First-principles data

Calculations on PdSb2S6 [C2/m] with DFT (LDA) yield a volume per atom of 20.5 A^3/atom. In experiments on SiPd (Pnma), the density is 7.69 g/cm³. With DFT-PBE, we obtain for SiPd [#119] a crystal density of 7.068 g cm⁻³, a mean nearest-neighbor separation of 2.511 Å, a lattice parameter along the a axis of 4.838 Å, a lattice constant c of 2.700 Å and a mean distance between the palladium site and the 6 closest atoms of 2.574 Å. With rVV10, we obtain for cubic PbTiO3 [Pm-3m] (started as Pm-3m) (remark: doubtful: it includes the strain energy of another functional's geometry) a structural energy difference relative to the I4/m form of -9.79 meV atom⁻¹. Calculations on Hf2GeSiO8 [#82] with DFT-PBE yield an enthalpy of formation of -2.86 eV atom⁻¹. Calculations on In4S3Te3 [#8] (-3% isotropic strain within the (100) plane) with MACE-MPA-0+D3(BJ) (machine-learned potential) yield a strain-induced change in total energy of 13.38 meV atom⁻¹ and a mean in-plane stress (negative in compression) of -2.821 GPa. With SevenNet-l3i5 (machine-learned potential), we obtain for In2CO [#156] a Hill-averaged shear modulus G_H of 37.13 GPa, a Hill-averaged Young's modulus of 98.48 GPa, an elastic stiffness coefficient c11 of 172.7 GPa, an elastic stiffness coefficient c12 of 87.26 GPa, an elastic stiffness coefficient c13 of 73.65 GPa and an elastic stiffness coefficient c33 of 93.02 GPa. Calculations on WIn6O12 [#148] (-0.75% isotropic strain within the (0001) plane) with DFT (LDA) yield a computed VBM–CBM gap of 2.14 eV. With MACE-MPA-0 (machine-learned potential), we obtain for BiSnCu2 [#187] a lowest ω_opt(Γ) (< 0 if imaginary) of 72.35 cm^-1. Calculations on Ti3HfN4 [#123] (+1% isotropic strain within the (001) plane) with DFT-PBE yield a computed VBM–CBM gap of 0.00 eV. With GLLB-SC, we obtain for Sn2Zn2P3As [#5] (+1% isotropic strain within the (010) plane) a direction-averaged hole mass m_h (harmonic mean) of 0.166 m_e. In experiments on CdSe (zincblende, F-43m) at ambient pressure, the zone-centre TO phonon is 169 cm⁻¹ (300 K). With DFT-r2SCAN, we obtain for zinc-blende CdSe [F-43m] (at 6 GPa) (remark: without LO-TO splitting) a maximum zone-center phonon frequency (no LO-TO splitting) of 192 cm^-1. Calculations on Fe2PtPdNi4 [Pmmm] with DFT-PBEsol yield a density of states N(E) averaged over approximately E_F ± 0.2 eV of 0.816 states/eV per atom, a spin polarization near E_F of -61.74 % and a maximum spin magnetic moment on a single atom of 2.980 μB. With GFN1-xTB (tight binding), we obtain for a free-standing 2D crystal of PbTe a mean in-plane stiffness (2D Young's modulus) of 66.76 N/m. Calculations on SnTiZn2O6 [#12] with MACE-MPA-0 (machine-learned potential) yield a volume per atom of 12.7 A^3/atom. Calculations on Fe2KRb2F7 [#139] with PBE+U yield a lattice parameter along the a axis of 4.276 Å and a lattice constant c of 21.91 Å. With DFT-r2SCAN, we obtain for Y2O3 [#167] (remark: doubtful: it includes the strain energy of another functional's geometry) a structural energy difference relative to the Ia-3 form of 49.54 meV atom⁻¹. Calculations on Ta2LiO5 [#63] with AM05 (remark: without LO-TO splitting) yield a maximum zone-center phonon frequency (no LO-TO splitting) of 949 cm^-1. Experimentally, AlScO3 (Pnma) at ambient pressure has a volume of 9.30 Å³/atom (283 K, diffraction). Calculations on AlScO3 [#167] (at 10 GPa) with DFT-r2SCAN yield a volume per atom of 9.0 A^3/atom. Calculations on a sheet of TaSnSSe3 with revPBE yield a computed VBM–CBM gap of 0.00 eV. Calculations on GaAlP2 [R3m] (at 6 GPa) with PET-OMat-S (machine-learned potential) yield a volume per atom of 19.5 A^3/atom. Calculations on InSc6N7 [#71] (uniaxial [010] strain of -4.5%) with DFT-PBE yield a volume per atom of 11.5 A^3/atom. Calculations on NiW2 [#225] with SevenNet-l3i5 (machine-learned potential) yield a volume per atom of 16.0 A^3/atom. Experimentally, unstrained CsTlCl3 (perovskite) has an optical gap of 2.5 eV (approximate value). Calculations on CsTlCl3 [Fm-3m] (-3% biaxial strain in the (001) plane, other dimensions held) with PBE0@PBE yield a computed VBM–CBM gap of 1.88 eV. Calculations on Cr4GeS8 [F-43m] with DFT-r2SCAN (remark: doubtful: it includes the strain energy of another functional's geometry) yield an enthalpy of formation of -0.65 eV atom⁻¹.